Crystal  Space group  Case  Method  Remark  ΔH$_{f}$ [eV/atom]  measured
hexagonal Pt$_{6}$TaGeSi  P$\bar{6}$  -  r2SCAN meta-GGA  doubtful: it includes the strain energy of another functional's geometry  -0.4  -
monoclinic MnReGe$_{2}$  P2$_{1}$  -  r2SCAN meta-GGA  doubtful: it includes the strain energy of another functional's geometry  0.0  -
tetragonal SrCu$_{2}$O$_{2}$  I4$_{1}$/amd  -  r2SCAN meta-GGA  -  -1.5  -
monoclinic ordered MoS$_{1.5}$Se$_{0.5}$  P2$_{1}$/m  two-dimensional (2D) nanosheet, 1 layer  r2SCAN meta-GGA  doubtful: it includes the strain energy of another functional's geometry  -0.9  -
triclinic Sn$_{3}$Se$_{2}$S$_{4}$  P$\bar{1}$  -  r2SCAN+D3(BJ)  -  -0.5  -
HfTiS4  Pc  -  r2SCAN meta-GGA  -  -1.5  -
monoclinic Mg$_{2}$CdIn$_{2}$SiO$_{8}$  Cm  -  SevenNet-0 (machine-learned potential)  -  -2.0  -
orthorhombic In$_{6}$P$_{5}$As  C222  -  GGA-PBEsol  -  -0.2  -
MnP-type iridium monosilicide  -  -  GGA-PBEsol  -  -0.7  formation enthalpy -129 kJ/mol, or -0.667 eV per atom
Al4P2S3  P-6m2  -  vdW-DF-cx  doubtful: it includes the strain energy of another functional's geometry  -0.6  -
pyrite-type palladium diantimonide  -  -  GGA-PBE  -  -0.3  -
orthorhombic GaAl$_{2}$BN$_{4}$  Aem2  -  GGA-PBE  -  -0.9  -
monoclinic yttrium trichloride (YCl$_{3}$)  C2/m  -  PET-OMAD-S+D3(BJ) (machine-learned potential)  -  -2.4  formation enthalpy -1001 kJ/mol
Zn2SnO4  Pbam  -  GGA-PBE  -  -1.5  -
FeB-type zirconium monosilicide  -  -  GGA-PBEsol  doubtful: it includes the strain energy of another functional's geometry  -1.0  formation enthalpy -37 kcal/mol (FeB type, 298 K)
trigonal In$_{3}$Al$_{2}$GaN$_{6}$  P31m  -  PBE+D3(BJ)  doubtful: it includes the strain energy of another functional's geometry  -0.5  -